DFT results

Formula & Space group & Case & Method & Calculated energy band gap [eV] & observed \\
\hline
GeSe$_{2}$ & I$\bar{4}$2d & - & DD-r²SCANH & 2.9 & GeSe2 (P21/c): band gap = 2.74 eV (at an unstated temperature) \\
FeSO4 & C2/c & - & DFT-PBEsol & 0.3 & - \\
Mo1 O5 P1 & C2/c, #15 & pressure: 4 GPa & PBEsol+DMFT & 0.0 & - \\
Cu$_{6}$TaVTe$_{8}$ & P$\bar{4}$m2 & (110) biaxial strain, ε = +2% & DFT-HSE06 & 1.5 & - \\
M'-type YTaO$_{4}$ & - & - & DFT-r2SCAN & 4.5 & optical gap = 5.1 eV (at an unstated temperature, from absorption and luminescence, on a powder) \\
SrCaMg$_{4}$O$_{6}$ & C2/m & - & DFT-HSE06 & 5.0 & - \\
WRu3CoSi5 & P4mm & -2.4% biaxial strain in the (001) plane & HSE12s & 0.0 & - \\
ordered GeS$_{0.5}$Te$_{0.5}$ & R3m & (0001) biaxial strain, ε = -1.5% & HSE06@PBE & 0.4 & - \\
Hf$_{2}$BAs & Cmcm & - & DFT-PBEsol & 0.0 & - \\
C$_{7}$H$_{3}$F$_{2}$As & P2$_{1}$/m & - & HSE06+D3(BJ) & 2.9 & - \\
C5H13Cl3N2Zn & P21 & at 2 GPa & HSE06+D3 & 6.8 & - \\
CsRbK$_{2}$Pt$_{2}$Te$_{4}$ & C2 & +1% biaxial (010) strain at constant perpendicular cell length & DD-r²SCANH+SOC & 1.9 & - \\
Mg$_{2}$La$_{2}$Sb$_{2}$O & I4/mmm & - & DFT-HSE06 & 0.0 & - \\
β-O & R$\bar{3}$m & +2% biaxial (0001) strain at constant perpendicular cell length & HSE06+D3 & 4.4 & - \\
AlGaB4 & C2/m & - & DFT-HSE06 & 0.0 & - \\
LaIrPdSb$_{2}$ & P4/nmm & -4.5% strain along the [001] axis, no transverse cell relaxation & DFT-r2SCAN & 0.0 & - \\